We ran PET-MAD-S 1.6 (machine-learned potential) on SiGe in P3̄m1, No. 164 and found that its lowest zone-center optical phonon frequency (negative if imaginary) is 94.39 cm-1.
When Nb2CS MAX phase in P63/mmc is calculated with PBEsol, the cell volume per atom is 13 Å³/atom.
When SrO in Fm3̄m, No. 225 (same cell size and shape as BaO) is calculated with PBE, the elastic stiffness coefficient c44 is 49.23 GPa.
We ran Stillinger-Weber (force field) on Hg₂ZnSTe₂ in P3m1, No. 156 and found that its lowest zone-center optical phonon frequency (negative if imaginary) is 33.61 cm-1.
We ran PBE on ZrVSiGe in Pmm2, No. 25 (-2.4% (001) biaxial strain) and found that its calculated E_gap is 0.0 eV.
We ran SevenNet-0 (machine-learned potential) on Ca₂ScTaO₆ in P4/mmm, No. 123 and found that its lowest zone-center optical phonon frequency (negative if imaginary) is -141.3 cm-1.
We ran MACE-MPA-0 (machine-learned potential) on Sr2TiRuO6 in I4/m (-1.2% biaxial strain in the (100) plane) and found that its energy relative to the unstrained structure is 2.892 meV atom⁻¹ and its mean in-plane stress σ∥ (positive = tensile) is -3.114 GPa.
We ran PBEsol on Sr₂NbZrO₆ in P4/mmm, No. 123 (at p = 2 GPa) and found that its calculated E_gap is 0.0 eV.
When GaAl₃O₆ in Cm, No. 8 is calculated with PBE, the cell volume per atom is 10 Å³/atom.
We ran rVV10 on SiSI₂ in C2/m, No. 12 and found that its cell volume per atom is 32 Å³/atom.
We ran PBEsol on a two-dimensional (2D) nanosheet of LaOBiS₂ (+3% equibiaxial in-plane strain) and found that its ionisation energy is 5.5 eV.
When rocksalt AgCl in Fm3̄m, No. 225 (+2.4% (111) biaxial strain) is calculated with PBE (remark: doubtful), the orientationally averaged effective hole mass (harmonic average) is 0.724 m0.
We ran PBEsol on La₂RuAlO₆ in P4/mmm, No. 123 and found that its average DOS within approximately ±0.2 eV of the Fermi level is 0.279 states/eV per atom and its spin polarization near the Fermi level is 3.26 %.
We ran PBEsol on MgAl2HfO6 in R32 and found that its cell volume per atom is 9 Å³/atom.
When Fe₂Mn in P3̄m1, No. 164 is calculated with LDA (remark: not the ground state; doubtful: it includes the strain energy of another functional's geometry), the E_f is 0.0 eV per atom.
When K in Im3̄m, No. 229 is calculated with PBEsol, the elastic stiffness coefficient c44 is 2.89 GPa and the polycrystalline Poisson's ratio ν (Hill average) is 0.345. Experimentally, it has a C44 of 1.88 GPa (single crystal) and a Poisson's ratio of 0.35 (bcc, polycrystal, derived from measured elastic moduli).
When YTiFe4 in F-43m (on the lattice of YHfFe4) is calculated with LDA (remark: doubtful), the average DOS within approximately ±0.2 eV of the Fermi level is 0.943 states/eV per atom, the spin polarization near the Fermi level is 10.22 % and the maximum local spin moment is 1.717 μ_B.
When Au in Fm3̄m, No. 225 is calculated with RPBE, the cell volume per atom is 19 Å³/atom. When Au (Fm-3m) is measured, the volume is 16.96 Å³/atom (diffraction).
We ran RPBE on RuIr in P-6m2 and found that its average DOS within approximately ±0.2 eV of the Fermi level is 0.868 states/eV per atom and its mean Fermi speed is 5.606 10⁵ m/s.
We ran r2SCAN on fcc Al (uniaxially strained by +1% along [111]) and found that its average DOS within approximately ±0.2 eV of the Fermi level is 0.365 states/eV per atom and its mean Fermi speed is 15.53 10⁵ m/s.
We ran LDA on Ga₅Al₃N₈ in Cm, No. 8 (+2.4% (001) biaxial strain) and found that its orientationally averaged effective hole mass (harmonic average) is 0.488 m0.
When B1 GaN is calculated with PBEsol, the energy difference ΔE with respect to the wurtzite phase is 438.6 meV atom⁻¹.
When HfZrSn₂S₈ in P3m1, No. 156 is calculated with PET-OMAD-S+D3(BJ) (machine-learned potential), the cell volume per atom is 21 Å³/atom.
When RbAsF₆ in R3̄, No. 148 is calculated with PBE (remark: doubtful), the c-axis length is 15.55 angstrom.